* As2 Ca1 Mg2 (space group P-3m1): PBEsol on HSE06 bands + SOC direction-averaged μ<sub>e</sub> at 300 K 79.94 cm²/Vs, ab-plane electron mobility μ<sub>e</sub> at T = 300 K 108.8 cm²/Vs, c-axis electron mobility at 300 K 22.17 cm²/Vs, isotropically averaged hole mobility (T = 300 K) 112.8 cm²/Vs, in-plane (ab) hole mobility at 300 K 71.57 cm²/Vs, c-axis hole mobility at 300 K 195.3 cm²/Vs
* Ba1 O4 Sr3 (space group Pm-3m), at 2 GPa: PBEsol V/N 17.6 Å³/atom
* H4 Pt1 Sr2 (space group I4/mmm): HSE06 calculated VBM–CBM gap 1.40 eV
* Mg6 O8 Zr1 (space group Fm-3m): rigid-ion Morse (force field) bulk modulus B 130 GPa
* Pt1 Se1 Te1 (space group P-3m1), -0.75% uniaxial strain along [1-100]: vdW-DF-cx average DOS within approximately ±0.2 eV of the Fermi level 0.407 states/eV per atom
* RuCoGa2 (space group C2/m): PBEsol (remark: doubtful: two programs disagree under PBEsol) average DOS within approximately ±0.4 eV of the Fermi level 0.705 states/eV per atom
* fergusonite LaNbO4 (space group C2/c), +2% biaxial strain in the (010) plane: r2SCAN calculated VBM–CBM gap 4.25 eV [experiment: LaNbO4 (C2/c): optical gap = 4.35 eV (from a fit that allows for excitons, at an unstated temperature, by diffuse reflectance, on a powder)]
* La2 N1 Sn1 Y1 (space group P4/mmm): HSE06 (remark: doubtful: it includes the strain energy of another functional's geometry) formation enthalpy -1.08 eV per atom
* Hf2S (space group P63/mmc), +1.2% biaxial strain in the (10-10) plane: MACE-MPA-0 (machine-learned potential) V/N 19.9 Å³/atom
* InGa7Se6S2 (space group P3m1), -2% uniaxial strain along [11-20]: r2SCAN+D3(BJ) V/N 24.1 Å³/atom
* Sb3Se2 (space group R-3m): PET-OMAD-S (machine-learned potential) (remark: without LO-TO splitting) ω<sub>max</sub>(Γ) 196 cm^-1
* In1 Pt3 (space group P6<sub>3</sub>/mmc): HSEsol+SOC calculated VBM–CBM gap 0.00 eV [experiment: In1 Pt3 (Cu3Au type, Pm-3m): band gap = 0 eV (a metal, no gap)]
* Ga1 Ir1 O4 (space group I4<sub>1</sub>md): HSE06 (remark: without LO-TO splitting) ω<sub>max</sub>(Γ) 777 cm^-1
* Nb1 Ta2 V3 (space group R-3m): TPSS (remark: doubtful: it includes the strain energy of another functional's geometry) formation enthalpy -0.02 eV per atom
* Al3 In2 Sb5 (space group I-4m2), at 1 GPa: EV93 calculated VBM–CBM gap 1.20 eV
* HfTiOS (space group P63mc): HSE06 V/N 13.0 Å³/atom
* SnGeSi (space group P3m1), +1% biaxial strain in the (0001) plane: HSE06 frequency of the lowest Γ-point optical mode (negative values denote imaginary frequencies) 49.23 cm^-1
* Ag3 Nb1 Ta1 W1 (space group Pm): HSE06 (remark: doubtful: it includes the strain energy of another functional's geometry) formation enthalpy 0.55 eV per atom
* C3 Ge1 Si4 (space group P-43m), +1% biaxial strain in the (001) plane: PET-OMAD-S (machine-learned potential) V/N 12.8 Å³/atom
* wurtzite MgTe (space group P63mc): r2SCANh calculated VBM–CBM gap 3.67 eV [experiment: band gap = 3.49 eV (β, wurtzite, direct)]
* Ag1 S2 Y1 (space group P-3m1), on the lattice of YAgSe2: r2SCAN mean nearest-neighbor separation 2.851 angstrom, ⟨d⟩ from the S site to its 6 NNs 2.891 angstrom
* Ge3 In2 Na2 O12 Si1 (space group P1): SevenNet-0 (machine-learned potential) bulk modulus B 79 GPa
* 2H-VTe<sub>2</sub>: LDA (VWN) average DOS within approximately ±0.2 eV of the Fermi level 0.597 states/eV per atom, spin polarization near the Fermi level -24.24 %, maximum local spin moment 0.730 μ_B
* Co8 Ge1 Sn1 (space group C2/m): PBEsol formation enthalpy 0.17 eV per atom